Zn4S3Te [P-4m2] by HSE06 => theoretical smallest direct gap 2.193 eV
tetragonal ordered Mg$_{0.5}$Zn$_{0.5}$Te [P$\bar{4}$m2], +0.5% (100) biaxial strain by HSE06 => theoretical smallest direct gap 2.436 eV
rhombohedral CaGeF$_{6}$ [R$\bar{3}$m] by PBE0 => theoretical smallest direct gap 8.954 eV
AgTlGeF6 [P312] by BLYP => theoretical smallest direct gap 2.765 eV
tetragonal Ga$_{3}$BN$_{2}$P$_{2}$ [P$\bar{4}$m2] by r2SCANh => theoretical smallest direct gap 1.067 eV
rhombohedral Zn$_{3}$CdS$_{3}$Se [R3m], same cell size and shape as MgZn$_{3}$S$_{3}$Se by r²SCAN => theoretical smallest direct gap 1.875 eV
monoclinic InTlK$_{2}$I$_{4}$ [P2/m] by r2SCAN50 => theoretical smallest direct gap 5.463 eV
trigonal Cd$_{2}$MgP$_{2}$ [P$\bar{3}$m1] by PBEsol => theoretical smallest direct gap 0.573 eV
Cd2HfO4 [C2/m], +2.25% biaxial strain in the (001) plane by HSE06 => theoretical smallest direct gap 3.172 eV, E$_{strain}$ 3.642 meV/atom, mean in-plane stress σ$_{∥}$ (positive = tensile) 1.578 GPa
SrInSnH [P3m1] by B3PW91 => theoretical smallest direct gap 1.483 eV
NaYO2 [P63/mmc] by PBEsol => theoretical smallest direct gap 4.081 eV
CuBiOTe [P4/nmm], +1.5% uniaxial strain along [100], other dimensions held by HSE06 (remark: doubtful) => theoretical smallest direct gap 0.697 eV
ScGa2Al2N5 [R3m], +0.5% biaxial strain in the (0001) plane by evGW0@r2SCAN => theoretical smallest direct gap 3.914 eV
cubic GaCoRuZr [F$\bar{4}$3m] by HSE06 (remark: doubtful) => theoretical smallest direct gap 0.337 eV
orthorhombic Zn$_{4}$MgSeTe$_{4}$ [Imm2], -2.4% uniaxial deformation along [001] by HSE06 => theoretical smallest direct gap 2.268 eV
HgMoO4 [C2/c] by PBEsol => theoretical smallest direct gap 2.421 eV
AgTaCl6 [R-3], +1.5% biaxial strain in the (0001) plane, other dimensions held by RS-DDH+SOC => theoretical smallest direct gap 4.195 eV
orthorhombic ordered InAs$_{0.8}$Sb$_{0.2}$ [Imm2] by MN15 => theoretical smallest direct gap 0.794 eV
PtSSe [C2/m], +2.4% biaxial strain in the (100) plane by HSE06+D3(BJ) => theoretical smallest direct gap 1.393 eV, E$_{strain}$ 15.24 meV/atom, mean in-plane stress σ$_{∥}$ (positive = tensile) 4.998 GPa
cubic TiLi$_{3}$NaS$_{4}$ [P$\bar{4}$3m] by M08-SO => theoretical smallest direct gap 6.408 eV
cubic BNbO$_{4}$ [F$\bar{4}$3m] by GW (G₀W₀@HSE06) => theoretical smallest direct gap 7.154 eV
triclinic Bi$_{4}$MgO$_{8}$ [P$\bar{1}$], -2% (001) biaxial strain by HISS => theoretical smallest direct gap 2.876 eV, E$_{strain}$ 7.225 meV/atom, mean in-plane stress σ$_{∥}$ (positive = tensile) -3.973 GPa
GaCl2Br [C2/m] by HSE06+D3 => theoretical smallest direct gap 5.125 eV
AlN, +1% uniaxial deformation along [0001] by GLLB-SC => theoretical smallest direct gap 6.556 eV; vs measured: unstrained AlN (wurtzite, P63mc): band gap 6.2 eV (298 K)
orthorhombic Sn$_{2}$CN$_{4}$ [Aea2] by MS0 => theoretical smallest direct gap 1.846 eV
monoclinic SnCdCu$_{2}$STe$_{3}$ [Cm], at a pressure of 2 GPa by r²SCAN => theoretical smallest direct gap 0.264 eV
hexagonal InGaO3 [P63/mmc], -0.8% biaxial strain in the (11-20) plane by CAM-B3LYP => theoretical smallest direct gap 6.718 eV; vs measured: unstrained InGaO3 (β-Ga2O3 type, C2/m): band gap 3.3 eV (approximate)
trigonal YCdRbF$_{6}$ [P312], same cell size and shape as RbCdBiF$_{6}$ by r2SCANh => theoretical smallest direct gap 6.781 eV
rutile-type ZrO2 [P42/mnm], +3% biaxial strain in the (001) plane by HSE12s => theoretical smallest direct gap 5.394 eV; vs measured: unstrained ZrO2 (monoclinic, P21/c): smallest direct gap 5.3 eV (electron energy loss spectroscopy)
pseudocubic Si$_{3}$P$_{4}$ [P$\bar{4}$3m], +1.5% biaxial (110) strain at constant perpendicular cell length by HSE06 => theoretical smallest direct gap 1.126 eV
monoclinic Ga$_{2}$S$_{3}$ [C2/m] by r2SCAN50 => theoretical smallest direct gap 5.194 eV; vs measured: Ga2S3 (Cc): band gap 2.8 eV
herzenbergite (SnS), +3% biaxial (100) strain at constant perpendicular cell length by GW (G₀W₀@HSE06) (remark: doubtful: the result may owe much to the strain of another method's geometry) => theoretical smallest direct gap 2.128 eV; vs measured: unstrained SnS (orthorhombic, Pnma): smallest direct gap 1.3 eV